Computed values

W13Mo3 in Amm2 | r²SCAN | bulk modulus K: 311 GPa
CuHg2GaS4 in I-4 | r²SCAN | bulk modulus K: 70 GPa
Cu2PtSc3O6 in P-3m1 | r²SCAN | bulk modulus K: 157 GPa
TaV3O7 in P1 | r²SCAN+U | bulk modulus K: 198 GPa
SrBiFeTiO6 in Pc | r²SCAN | bulk modulus K: 116 GPa
LaAgSn2(P2S6)2 in P1 | r²SCAN | bulk modulus K: 25 GPa
Sc2TlC in R-3m | r²SCAN | bulk modulus K: 89 GPa
Ag2Cu4Ta2TeSe7 in Cm | r²SCAN+rVV10 | bulk modulus K: 34 GPa
PdSiS in P2_13 | r²SCAN+rVV10 | bulk modulus K: 134 GPa
magnesium sesquicarbide (Mg2C3) in Pnnm | r²SCAN+rVV10 | bulk modulus K: 98 GPa [observed: Mg2C3 (C2/m): bulk modulus 103 GPa (powder, X-ray diffraction in a diamond anvil cell)]
Ba6Gd2Te3O18 in P-3 | r²SCAN | bulk modulus K: 98 GPa
RbNbO3 in P4mm | r²SCAN | bulk modulus K: 62 GPa
Mg3Ga8Se9S6 in P1 | r²SCAN | bulk modulus K: 37 GPa
Ga8Te7Se5 in P1 | r²SCAN+rVV10 | bulk modulus K: 34 GPa
Fe2CoRh in P4/mmm | r²SCAN | bulk modulus K: 207 GPa
Ag2MgIn4Te4Se4 in P-42m | r²SCAN+D4 | bulk modulus K: 36 GPa